Lu$_{3}$HfN$_{4}$ (space group Pm$\bar{3}$m) by DFT-PBEsol → B$_{0}$ 213 GPa
K2PrSbS4 (space group Cm) by DFT-HSE06 (remark: 4f levels left out) → computed lowest direct bandgap 2.23 eV, computed band gap with SOC 1.38 eV
MnCo$_{3}$ (space group R$\bar{3}$m) by DFT-r2SCAN → largest local moment 3.37 μB, J$_{s}$ 2.29 T, absolute value of the spin polarization at E$_{F}$ 47 %, energy of the lowest non-ferromagnetic order relative to the ferromagnetic state 239 meV per magnetic atom; vs experiment: Co0.75Mn0.25 (alloy, Fm-3m): ordered moment 0.6 μB (for Co, average moment), saturation moment per atom 0.5 μB (magnetisation)
Nb$_{2}$H$_{3}$ (space group Fdd2) by DFT-r2SCAN → ΔH$_{f}$ -0.18 eV atom⁻¹
HgSnS (space group P21/m) by Boltzmann transport with scattering in proportion to the density of states (r²SCAN's bands fitted to HSE06's, with spin-orbit coupling) → undoped Seebeck coefficient at 600 K (scattering rate proportional to the DOS) 39 μV K⁻¹, n-type Seebeck coefficient S (n = 10²⁰ cm⁻³, T = 600 K, scattering rate ∝ DOS) -7 μV K⁻¹, S (p = 10²⁰ cm⁻³, T = 600 K, τ⁻¹ ∝ DOS) 65 μV K⁻¹
TlPb$_{2}$ (space group P$\bar{3}$m1) by r²SCAN, harmonic → softest optical mode frequency at the Γ point (r2SCAN, negative for an unstable mode) 26 cm⁻¹, r2SCAN frequency of the highest-lying Γ phonon before the LO-TO correction 61 cm⁻¹, r2SCAN minimum phonon frequency ω$_{min}$ over cell-doubling modes (< 0 if imaginary) 14 cm⁻¹, largest-magnitude imaginary frequency in the r2SCAN phonon spectrum (shown as negative, 0 if none) 0 cm⁻¹, highest phonon frequency calculated with r2SCAN 71 cm⁻¹, average phonon frequency (r2SCAN) 44 cm⁻¹
Mg2SeS (space group R-3m) by Boltzmann equation in r²SCAN → fraction of the phonon thermal conductivity carried by interband tunneling at 300 K (r2SCAN BTE) 3.80 %, lattice thermal conductivity anisotropy ratio κ$_{max}$/κ$_{min}$ at 300 K (BTE, r2SCAN) 1.01, smallest eigenvalue of the κ$_{L}$ tensor at 300 K (r2SCAN-BTE) 5.33 W/mK, average phonon linewidth-to-frequency ratio at 300 K from the Boltzmann transport equation with r2SCAN 2.24 %, directionally averaged lattice contribution to the thermal conductivity at 300 K (DFT, r2SCAN) 5.4 W/mK
WTc$_{4}$Si$_{3}$(211) (space group I4/mcm) by DFT-r2SCAN → γ$_{surf}$ 2.31 J/m^2
PmPd$_{7}$As$_{2}$ (space group Fm$\bar{3}$m) by DFT-r2SCAN → atomic volume 16.7 Å³/atom
Dy$_{2}$MgCu$_{2}$ (space group P4/mbm) by DFT-r2SCAN → B$_{0}$ 67 GPa
ZnAs2 (space group P21/c) by DFT-r2SCAN → a-axis lattice thermal conductivity at 300 K (r2SCAN, phonon BTE) 9.68 W/mK, κ$_{lat}$,b (300 K, BTE, r2SCAN) 9.36 W/mK, lattice thermal conductivity along the c axis at 300 K (BTE, r2SCAN) 12.29 W/mK, phonon MFP at 50% of cumulative κ$_{L}$ at 300 K from the Boltzmann transport equation with r2SCAN 195.1 nm, direction-averaged phonon thermal conductivity of the isotopically pure crystal at 300 K from the Boltzmann transport equation with r2SCAN 10.53 W/mK, fractional four-phonon contribution to the inverse lifetime of heat-carrying phonons at 300 K from Boltzmann transport theory at the r2SCAN level 6.9 %
Zn$_{7}$CoTe$_{8}$ (space group F$\bar{4}$3m) by r²SCAN+rVV10 → calculated density 5.72 g/cm^3, formation energy with respect to competing phases 27 meV/atom, cohesive energy of the solid 2.76 eV atom⁻¹
Ti6SiC4 (space group Cmcm) by DFT-r2SCAN → principal plasma energy ratio ħω_p,mid/ħω_p,max 0.74, flat-surface solar absorptance 49 %, luminous transmittance in daylight (10 nm film) 22 %, LSPR quality factor −ε′/ε″ (λ = 633 nm) 0.00, reflectance at 633 nm 51 %, reflectance difference between polarizations at 633 nm 3 points
K$_{3}$Ag$_{2}$ (space group C2/c) by DFT-r2SCAN → atomic volume 38.0 Å³/atom
Sr$_{2}$La$_{4}$Bi$_{3}$O$_{4}$Te (space group P4/mmm) by DFT-r2SCAN → spectral width of the transparent region above the lowest plasmon frequency 0.57 eV, width of the spectral range with hyperbolic behavior 1.58 eV, chroma in the L*a*b* color space 21, L* 48, a* value 9, CIELAB yellow-blue coordinate b* -18
SrCa$_{2}$ (space group Immm) by DFT-r2SCAN → atomic volume 47.3 Å³/atom